First-principles data

Within PET-OMat-S (machine-learned potential), ordered In₀.₂Ga₀.₈P₀.₄Sb₀.₆ (R3m) is found to have a formation enthalpy of -0.18 eV/atom.

Fe₂ZrSi₂ (I4/mmm) was studied in DFT-PBE, where its electronic density of states near the Fermi level (within about 0.2 eV) equals 0.756 states/eV per atom.

Within GFN1-xTB (tight binding), Ga2Al3P2As3 (R3m) is found to have a VRH shear modulus G of 32.57 GPa, a VRH Young's modulus of 83.77 GPa, a C11 of 116.0 GPa, a C12 of 43.60 GPa, a C13 of 36.03 GPa and a C33 of 124.3 GPa.

BaSrHfZrO6 (Pmmm) (+0.5% uniaxial strain along [001]) was studied in DFT-PBEsol, where its strain energy Es equals 0.244 meV atom⁻¹ and its uniaxial stress (+ tensile, − compressive) equals 1.161 GPa.

Within DFT-r2SCAN, zinc-blende niobium(III) nitride is found to have an electronic density of states near the Fermi level (within about 0.2 eV) of 0.669 states/eV per atom and a mean magnitude of the group velocity on the Fermi surface of 3.863 10⁵ m/s.

Within DFT-PBEsol, aluminum orthotantalate (AlTaO₄) (Cmc2₁) (at p = 10 GPa) is found to have a volume per atom of 11.1 Å3/atom. As measured, AlTaO4 (C2/m) at ambient pressure has a volume of 11.73 Å³/atom (diffraction).

Sc2InN3 (P-3m1) (+2% uniaxial strain along [0001], other dimensions held) was studied in DFT-r2SCAN, where its hole conductivity effective mass (directional harmonic mean) equals 0.424 m₀, its strain energy Es equals 5.828 meV atom⁻¹ and its uniaxial stress (+ tensile, − compressive) equals 7.849 GPa.

Within DFT-r2SCAN, ordered In₀.₂₅Ga₀.₂₅Al₀.₅P (Pm) (uniaxial strain ε = +0.75% along [010]) is found to have a volume per atom of 21.7 Å3/atom.

Within DFT-PBEsol, ordered Al₀.₅Ga₀.₅N (P4/mmm) is found to have a crystallographic density Dx of 5.834 g/cm3, a mean NN distance of 2.070 Å, a unit-cell parameter a of 2.927 Å, a c of 4.143 Å and a mean Al-site bond distance (CN = 6) of 2.070 Å.

Within HSE06@PBE, Ca2HfSnO6 (Fm-3m) (at 4.5 GPa) is found to have a calculated energy gap of 5.62 eV.

Pd₂Cd (P6₃/mmc) was studied in DFT-PBE, where its volume per atom equals 17.7 Å3/atom.

ScYAl2O6 (P-3m1) (+0.8% biaxial strain in the (11-20) plane) was studied in DFT-PBEsol, where its effective mass of electrons equals 0.42 m₀.

fluorite cadmium difluoride was studied in GW (G0W0@PBE), where its calculated energy gap equals 5.14 eV. As measured, it has a band gap of 8.0 eV (cubic fluorite).

Within EAM (force field), MoAg (P21/m) (remark: doubtful) is found to have a lowest optical phonon frequency at Γ (imaginary shown as negative) of 74.43 cm⁻¹.

Within DFT-PBE, TiTaC₂ (P4/mmm) is found to have a volume per atom of 10.7 Å3/atom.

Within DFT-PBEsol, Mg₂HgSeTe₂ (I4̄m2) (biaxial ε∥ = +2.4%, (001) plane) is found to have an ε⊥ (normal to the (001) plane) of -4.033 %.

ordered WSe₁.₅Te₀.₅ (P3m1) (uniaxial strain ε = -1% along [112̄0]) was studied in HSE06@PBE, where its calculated energy gap equals 1.26 eV.

Within DFT (LDA), HfAgTeSe (R3m) (at p = 8 GPa) is found to have an electronic density of states near the Fermi level (within about 0.2 eV) of 0.502 states/eV per atom and a mean magnitude of the group velocity on the Fermi surface of 4.999 10⁵ m/s.

Within DFT-r2SCAN, Y2HfGeO7 (Cm) (at 10 GPa) is found to have a d_max from Ge to its first coordination shell of 1.918 Å and a relative volume change of -6.719 %.

Within DFT-PBE, MnFe₂Ni₃ (P2/m) is found to have a volume per atom of 11.6 Å3/atom.

LiAgTa₂O₆ (R3) (biaxial ε∥ = -3%, (0001) plane) was studied in MACE-MPA-0 (machine-learned potential), where its volume per atom equals 11.5 Å3/atom.

Within DFT-PBE, strontium cerium oxide (SrCeO₃) (P3m1) (biaxial ε∥ = +2.4%, (0001) plane) is found to have a volume per atom of 16.1 Å3/atom.

tetragonal perovskite lead(II) titanate was studied in DFT-PBEsol, where its formation enthalpy equals -2.41 eV/atom. Measurements on it find a formation enthalpy of -286.5 kcal/mol (distorted CaTiO3 type, 298 K).

TiSSe (P3m1) was studied in DFT (LDA), where its formation enthalpy equals -1.40 eV/atom.